Calculated properties

When SrBa<sub>2</sub>F<sub>6</sub> (Immm) is calculated with SevenNet-0 (machine-learned potential), the formation enthalpy is -3.88 eV atom⁻¹. We ran PBEsol on Al<sub>2</sub>PtCo (P2<sub>1</sub>) and found that its B<sub>0</sub> is 180 GPa. We ran PET-OMAD-S (machine-learned potential) on Al<sub>3</sub>AgZr<sub>4</sub> (Pmmm) (remark: without LO-TO splitting) and found that its ω<sub>max</sub>(Γ) is 283 cm^-1. We ran Hartree-Fock on GaIn<sub>3</sub>Se<sub>2</sub>S<sub>2</sub> (R3m) (P = 4.5 GPa) and found that its calculated energy gap is 6.65 eV. When GaCu<sub>2</sub>BSe<sub>4</sub> (I-4) is calculated with PET-MAD-S 1.6 (machine-learned potential), the elastic tensor component C<sub>44</sub> is 48.68 GPa, the Poisson's ratio (Voigt–Reuss–Hill average) is 0.286, the longitudinal sound velocity v<sub>l</sub> (polycrystalline) is 4.662 km s⁻¹, the isotropic aggregate V<sub>S</sub> is 2.553 km s⁻¹ and the θ<sub>D</sub> from the mean sound velocity is 315.7 K. We ran CHGNet 0.3.0 (machine-learned potential) on La6Sb3Se2S (C2/m) (+3% uniaxial strain along [010], other dimensions held) and found that its softest optical mode frequency at q = 0 (negative if unstable) is -48.66 cm^-1. We ran PBEsol on Ba2AlNbO6 (Fm-3m) and found that its formation enthalpy is -3.06 eV atom⁻¹. We ran GAM on In2AlGaSe4 (C2) (remark: doubtful: it relaxed to a cell whose proportions differ from the given one's by over 8%) and found that its formation enthalpy is -0.39 eV atom⁻¹. When alpha-PdTi ((100) biaxial strain, ε = +2.4%) is calculated with BEEF-vdW, the volume is 16.3 A^3/atom. As measured, unstrained PdTi (Pm-3m) has a volume of 16.08 Å³/atom (diffraction). When Lu<sub>3</sub>Ba (P4/mmm) is calculated with r2SCAN, the bulk resistivity × MFP, basal plane is 12.82 10⁻¹⁶ Ω m² and the bulk resistivity × MFP, c direction is 35.46 10⁻¹⁶ Ω m². When PbZnF<sub>6</sub> (R-3) (ε = +3% along [1-100], all other strain components zero) is calculated with MACE-MPA-0 (machine-learned potential) (remark: without LO-TO splitting), the ω<sub>max</sub>(Γ) is 497 cm^-1. We ran LDA on AlNaGe (F-43m) and found that its volume is 20.2 A^3/atom. When AlNaGe (P4/nmm) is measured, the volume is 21.46 Å³/atom (diffraction). When Al<sub>3</sub>Ga<sub>2</sub>InSb<sub>6</sub> (P3m1) is calculated with PET-OMat-S (machine-learned potential) (remark: without LO-TO splitting), the ω<sub>max</sub>(Γ) is 307 cm^-1. When NiLaGe (P4/nmm) (constrained to the LaRuGe lattice) is calculated with HSE06, the calculated energy gap is 0.00 eV. We ran LDA on aluminum niobate (AlNbO<sub>4</sub>) (F-43m) (P = 8 GPa) (remark: without LO-TO splitting) and found that its ω<sub>max</sub>(Γ) is 1149 cm^-1. When Ga<sub>2</sub>Cu<sub>2</sub>ScMg (P-3m1) is calculated with r2SCAN, the bulk resistivity × MFP, c direction is 8.360 10⁻¹⁶ Ω m². We ran BEEF-vdW on Co<sub>6</sub>Rh<sub>3</sub>Pd (Amm2) (remark: doubtful: it includes the strain energy of another functional's geometry) and found that its formation energy referenced to the I4/mmm phases of Rh<sub>2</sub>Co<sub>3</sub> and Pd<sub>2</sub>Co<sub>3</sub> is 19.63 meV/atom. When Nb4GaSi (I422) is calculated with HSE06, the B<sub>0</sub> is 197 GPa. We ran r2SCAN on Ga<sub>2</sub>Ag<sub>2</sub>LaMg (P-3m1) and found that its softest optical mode frequency at q = 0 (negative if unstable) is 65.15 cm^-1. We ran HSE06 on MnTiBa<sub>2</sub>O<sub>6</sub> (Fm-3m) (constrained to the Ba<sub>2</sub>ZrMnO<sub>6</sub> lattice) and found that its largest local spin magnetic moment μ<sub>spin</sub> is 2.898 μ_B. We ran PBEsol on N<sub>2</sub>H<sub>8</sub>AtCl (F-43m) and found that its static ε<sub>r</sub> is 12.5. We ran r2SCAN on Cu2Ag (P4/nmm) and found that its density ρ is 9.274 g/cm^3, its ⟨d<sub>NN</sub>⟩ is 2.491 Å, its lattice parameter a is 3.623 Å, its c-axis length is 6.409 Å and its average nearest-neighbor distance at the 9-coordinate Ag site is 2.710 Å. When SbAl<sub>3</sub>As<sub>4</sub> (P3m1) is calculated with SOGGA, the formation enthalpy is -0.10 eV atom⁻¹. When Pb<sub>2</sub>TeBrCl (C2/m) is calculated with LDA (VWN), the calculated energy gap is 1.66 eV.